Simulation summary

crystal & symmetry & case & theory & remark & result & lab value \\
\hline
ordered In$_{0.5}$Ga$_{0.5}$S$_{0.5}$Se$_{0.5}$ & R3m, #160 & [11$\bar{2}$0] axis strained uniaxially by -1.5% & r2SCAN+D3(BJ) & - & hole effective mass (harmonic mean over directions) 0.345 m₀; strain energy per atom 1.560 meV atom⁻¹; uniaxial stress (tension positive) -1.288 GPa & - \\
K$_2$S$_2$O$_4$ClF & Pm, #6 & [100] axis strained uniaxially by -1% & PBEsol & - & mean atomic volume 20.1 Å³ per atom & - \\
rock-salt gallium nitride & Fm$\bar{3}$m, #225 & - & r2SCAN+D3(BJ) & doubtful: it includes the strain energy of another functional's geometry & formation enthalpy -0.27 eV per atom & GaN (P63mc): formation enthalpy -100 kJ/mol \\
LiOH & P21/m & - & GW (G0W0 from PBEsol) & - & theoretical direct gap E$_g$,dir 7.549 eV & - \\
Ruddlesden-Popper Ba$_2$RuO$_4$ & - & [100] axis strained uniaxially by +1% & PBE & - & mean atomic volume 15.9 Å³ per atom & - \\
SmY & P6$_3$/mmc, #194 & - & PBEsol & not the ground state; without LO-TO splitting & highest phonon wavenumber at q = 0 (without LO–TO splitting) 117 cm⁻¹ & - \\
InGa$_2$NSb$_2$ & I$\bar{4}$m2, #119 & - & PET-MAD-S 1.6 (machine-learned potential) & - & formation enthalpy 0.14 eV per atom & - \\
RbCuScN$_2$ & P$\bar{4}$m2, #115 & [100] axis strained uniaxially by +2% & PBE & - & mean atomic volume 19.3 Å³ per atom & - \\
w-boron nitride & P6$_3$mc, #186 & +0.8% isotropic strain within the (10$\bar{1}$0) plane & r2SCAN+D3(BJ)-ATM & - & ε$_s$ 6.9 & unstrained BN (phase not stated): static permittivity 7.1 (298 K, from infrared measurement) \\
Sc$_3$BSn & Pm$\bar{3}$m, #221 & with the lattice vectors of Sc$_3$BPb & PBE & - & B$_0$ 77 GPa & - \\
Eu$_2$Cu$_9$Mn$_3$As$_7$ & Pm, #6 & - & PBE+U & - & mean atomic volume 16.4 Å³ per atom & - \\
InAl2P2As & P3m1 & - & SevenNet-l3i5 (machine-learned potential) & - & B$_0$ 62 GPa & - \\
Ca4SbNbS8 & C2/m & - & PET-OMat-S (machine-learned potential) & - & formation enthalpy -1.26 eV per atom & - \\
Fe$_3$PtNi$_3$ & R3m, #160 & -2.4% isotropic strain within the (0001) plane & PBE & - & mean atomic volume 11.9 Å³ per atom & - \\
Co$_3$Ni$_2$Si$_{10}$ & Immm, #71 & +3% isotropic strain within the (001) plane & SevenNet-l3i5 (machine-learned potential) & - & mean atomic volume 13.2 Å³ per atom & - \\
IrRh$_2$ & P$\bar{3}$m1, #164 & -1.6% isotropic strain within the (0001) plane & optB88-vdW & - & DOS within ~0.2 eV of E$_F$ 1.202 states/eV per atom & - \\
D019 Ti$_3$Ga & - & - & r2SCAN & - & mean atomic volume 16.2 Å³ per atom & volume 16.54 Å³/atom (diffraction) \\
ordered Sc$_{0.8}$Ga$_{0.2}$N & R$\bar{3}$m, #166 & - & LDA & doubtful: the gap is so narrow that the bands may be inverted & m$_e$* 0.28 m₀ & - \\
antifluorite magnesium stannide & Fm$\bar{3}$m, #225 & +3% shear, axes [001] and [110] & PBE+SOC & - & DOS within ~0.2 eV of E$_F$ 0.102 states/eV per atom & - \\
iron monoaluminide & Pm$\bar{3}$m, #221 & +2% uniaxial deformation along [001], cell otherwise fixed & PBEsol & - & theoretical band gap 0.00 eV & unstrained FeAl (Pm-3m): band gap 0 eV (metallic, no gap) \\
TiNb3Al2C2 & P-3m1 & +2% biaxial strain in the (0001) plane & PBE & - & out-of-plane strain normal to (0001) -1.475 % & - \\
Mo2SeTe3 & P3m1 & -0.75% biaxial strain in the (0001) plane & PBE+D3(BJ) & - & lattice parameter a 3.414 Å; cell length c 13.49 Å; density 7.972 g/cm^3; nearest-neighbor distance averaged over all atoms 2.653 Å; minimum first-shell distance around Se 2.546 Å; distance from Se to its farthest first-shell neighbor 2.546 Å & - \\
Ca1 Cd4 Sb4 Ti1 & P2/m, no. 10 & - & MACE-MPA-0 (machine-learned potential) & without LO-TO splitting & highest phonon wavenumber at q = 0 (without LO–TO splitting) 151 cm⁻¹ & - \\
ordered W$_{0.5}$Mo$_{0.5}$S$_2$ & C2/m, #12 & - & HSEsol & - & theoretical direct gap E$_g$,dir 2.093 eV & W0.5Mo0.5S2 (alloy, 2H, P63/mmc): smallest direct gap 1.94 eV (80 K, reflectance spectroscopy) \\